## Sc3BC3 [P4/mmm, #123], (110) slab, film 11.7 angstroms in thickness
HSE06 results
remark: doubtful: it includes the strain energy of another functional's geometry
surface energy σ: 1.20 J m⁻²

## Sr2As [I4/mmm, #139], neutral native As interstitial, 30-atom simulation cell, As-rich chemical potentials
PBEsol results
remark: doubtful
E_form: -0.82 eV

## SnGeSi6 [P3m1, #156], neutral Si vacancy defect (site 5 of 6), 32-site supercell
GFN1-xTB (tight binding) results
calculated occupied-unoccupied gap: 0.000 eV

## SrI2 [Pbca, #61]
HSE06 results
calculated band gap: 4.88 eV

## Hf3S4Te2 [C2/m, #12], Bi atom occupying a Hf lattice site (5-fold site), 1 in every 9 substituted
r²SCAN-L results
remark: doubtful: it includes the strain energy of another functional's geometry
substitution energy: 4.00 eV

## RbKAuP [Ama2], Si substituting for P, 1 in 8
r²SCAN+rVV10 results
calculated widest band gap in the vicinity of the Fermi level: 0.490 eV
calculated occupied-unoccupied gap: 0.490 eV

## PtCo [P4/nmm, #129], (101) slab, film 10.0 angstroms in thickness
PBEsol+DMFT results
maximum PM-phase persistent d-shell moment: 1.625 Bohr magnetons
largest instantaneous d-electron local moment: 1.911 Bohr magnetons
quasiparticle mass enhancement factor m*/m_b: 3.333

## ScNi4Cu [F-43m], neutral Cu vacancy, 24-atom cell
MS2 results
density of states within about 0.4 eV of the Fermi energy: 0.839 states/eV per atom

## InRuBa2O6 [Fm-3m, #225], Cl atom occupying an O lattice site, 1 in every 18 substituted
SevenNet-0+D3(BJ) (machine-learned potential) results
remark: not the ground state
substitution energy: 1.12 eV

## SnGeBi4Te8 [P2/m, #10], freestanding sheet, layer count 1
HSE06 results
remark: doubtful: it includes the strain energy of another functional's geometry
enthalpy of formation: -0.22 eV atom⁻¹

## Ni3RuLa2Si4 [P-4m2, #115], neutral La vacancy defect, 30-site supercell
r²SCAN results
density of states within about 0.4 eV of the Fermi energy: 0.447 states/eV per atom

## W4Mo4Cr [Fmmm]
PBEsol results
density of states within about 0.2 eV of the Fermi energy: 0.603 states/eV per atom

## fluorite-type Sn2Pt [Fm-3m, #225], Nb atom occupying a Pt lattice site, 1 in every 8 substituted
r²SCAN+SOC results
density of states within about 0.4 eV of the Fermi energy: 0.412 states/eV per atom

## CsCl-type AlCo
r²SCAN results
incompressibility: 200 GPa
experimental value: bulk modulus 162 GPa

## Ca6Pd5Ag, (010) film, about 15 Å thick ({110} on the underlying cubic axes), with Sr for the outermost Ca
PBEsol results
work function: 2.39 eV

## Cu4Ni2Pt [R3m, #160]
vdW-DF2 results
density of states within about 0.4 eV of the Fermi energy: 0.769 states/eV per atom
maximum local spin moment: 0.002 Bohr magnetons

## HgTe [P3221, #154], Bi atom occupying a Hg lattice site, 1 in every 12 substituted
r²SCAN results
a: 4.548 angstrom
length of lattice vector c: 10.73 angstrom
mean dopant–neighbour distance over the 2 closest atoms: 3.101 angstrom
per-atom volume change ΔV/V_0: -0.509 %

## YB [Cmcm, #63], (100) slab, film 8.8 angstroms in thickness
r²SCAN results
surface energy σ: 1.74 J m⁻²

## Fe3CoPdNi [Pm]
GAM results
density of states within about 0.4 eV of the Fermi energy: 0.895 states/eV per atom
spin polarisation near the Fermi level: -71.66 %
maximum local spin moment: 2.963 Bohr magnetons

## Si8C2SnGe5 [Fmm2, #42]
PBEsol results
density of states within about 0.4 eV of the Fermi energy: 0.168 states/eV per atom
alloy formation enthalpy from the P-4m2 parent compounds Si4CGe3 and Si4CSn3: 14.16 meV atom⁻¹

## Al2Mg2S3Te2 [P-3m1, #164]
r²SCAN+D3(BJ) results
cell volume per atom: 23.8 Å3/atom

## ThBa2S6 [P42/nmc, #137], (100) slab, film 8.2 angstroms in thickness
r²SCAN+SOC results
electron affinity (EA): 3.45 eV

## LaN2 [C2/c], (010) surface, 4.1 Å film
MACE-MPA-0 (machine-learned potential) results
surface energy σ: 0.79 J m⁻²

## HfCu2Ba2S5 [C2/m, #12], neutral S vacancy defect (next to 2 Cu), 30 atoms per supercell, pure elements as reference
PBEsol results
remark: doubtful
E_form: 3.29 eV